{"formula": "Al2CuAg", "sg": "No. 10", "case": "neutral silver-site vacancy, supercell of 32 atoms", "xc": "PBEsol+D3(BJ)", "density of states within about 0.4 eV of the Fermi level [states/eV per atom]": 0.360}
{"formula": "Nb2Cr2CN", "sg": "P4mm", "xc": "DFT-PBEsol", "formation energy [eV per atom]": -0.65}
{"formula": "La5YO9", "sg": "Cm", "case": "neutral O vacancy (site 9 of 9), 30-atom cell, from the pure elements", "xc": "revPBE", "remark": "doubtful: it includes the strain energy of another functional's geometry", "formation energy [eV]": 6.32}
{"formula": "WS2", "sg": "No. 194", "case": "2D form, 1 ML", "xc": "PBE+D3(BJ)", "electron affinity [eV]": 3.77, "observed": "WS2 (R3m): electron affinity = 3.62 eV (film, 1 layer, inverse photoemission with UPS)"}